Calculated properties

* Fe4TiSi3 (P4/mmm): PBEsol+DMFT largest lasting moment of a d shell in the paramagnet 0.045 μB, largest instantaneous moment of a d shell 1.585 μB, mass enhancement of the quasiparticles 1.304
* TaNbCN (#164), using the TaMoCN cell parameters: r2SCAN meta-GGA density of states within about 0.2 eV of the Fermi level 0.472 states/eV per atom
* MnPd5 (Cmmm): r2SCAN meta-GGA volume 14.9 Å³/atom
* NbOsAs (F-43m): r2SCAN meta-GGA formation energy -0.44 eV/atom
* InAlO$_3$ (#155): r2SCAN meta-GGA (remark: without LO-TO splitting) highest zone-center phonon 693 cm-1
* 2H-molybdenum(IV) telluride, +1.5% shear deformation between [1$\bar{1}$00] and [0001]: GW (G0W0 from PBEsol) computed band gap 0.96 eV [expt.: unstrained MoTe2 (2H, P63/mmc): band gap 1.0 eV (indirect, bulk)]
* W$_2$AuPd$_3$ (#25), uniaxial [001] strain of +1.6%: r2SCAN meta-GGA lattice constant a 2.770 Å, lattice constant b 3.962 Å, lattice constant c 8.377 Å, density 15.96 g/cm³, mean distance to the nearest neighbour 2.740 Å, shortest distance from Pd to its first shell of neighbours 2.723 Å
* NaMg$_4$Sb$_3$ (#166): PET-MAD-S 1.6+D3(BJ) (machine-learned potential) formation energy -0.57 eV/atom
* NiSi2 (Cmce): GFN1-xTB (tight binding) volume 14.8 Å³/atom [expt.: NiSi2 (Fm-3m): volume 13.17 Å³/atom (diffraction)]
* YSc2AlInN5 (Cm): PET-OMAD-S+D3(BJ) (machine-learned potential) volume 11.3 Å³/atom
* MgYCuP$_2$ (#156): HSE06 hybrid DFT electron effective mass 0.44 m_e
* Zn$_5$InGe (#123), using the Au$_5$InGe cell parameters: DFT-LDA (remark: doubtful) density of states within about 0.2 eV of the Fermi level 0.272 states/eV per atom
* Sc2ZnSnO6 (R3): LDA+U static dielectric constant 16.4
* LiHfPtTl (#216): evGW@r²SCAN computed band gap 1.38 eV
* MnFe2Co3 (P4/mmm), +1.2% biaxial strain in the (110) plane: MEAM (force field) volume 11.7 Å³/atom
* BaMg$_2$S$_3$ (#71): PET-OMAD-S (machine-learned potential) bulk modulus 56 GPa
* Fr6Se2IBr (P-6m2), +2% biaxial strain in the (0001) plane: DFT (PBEsol) volume 57.7 Å³/atom
* hexagonal lanthanum(III) oxide (#164), uniaxial [1$\bar{1}$00] strain of +1.5%: r²SCAN+SOC volume 16.5 Å³/atom [expt.: unstrained La2O3 (Ia-3): volume 18.62 Å³/atom (diffraction)]
* CuInSO (C2/m): TM volume 17.4 Å³/atom
* SiSn (#166), uniaxial [0001] strain of -1%: HSE06 hybrid DFT computed band gap 0.00 eV
* Ba$_4$SrTe$_5$ (#166), uniaxial [0001] strain of +2.4%: DFT (PBEsol) computed smallest direct gap 1.846 eV
* CsBeP (#187): PBEsol on HSE06 bands with spin–orbit coupling electron mobility at 300 K (mean over directions) 114.7 cm²/(V s), electron mobility at 300 K (in the basal plane) 127.5 cm²/(V s), electron mobility at 300 K (along c) 89.23 cm²/(V s), hole mobility at 300 K (mean over directions) 24.66 cm²/(V s), hole mobility at 300 K (in the basal plane) 36.39 cm²/(V s), hole mobility at 300 K (along c) 1.191 cm²/(V s)
* BaAcO2I (I4mm): r2SCAN meta-GGA computed band gap 3.80 eV
* WCo2Ni (I4/mmm): SCAN (remark: doubtful: it includes the strain energy of another functional's geometry) formation energy 0.08 eV/atom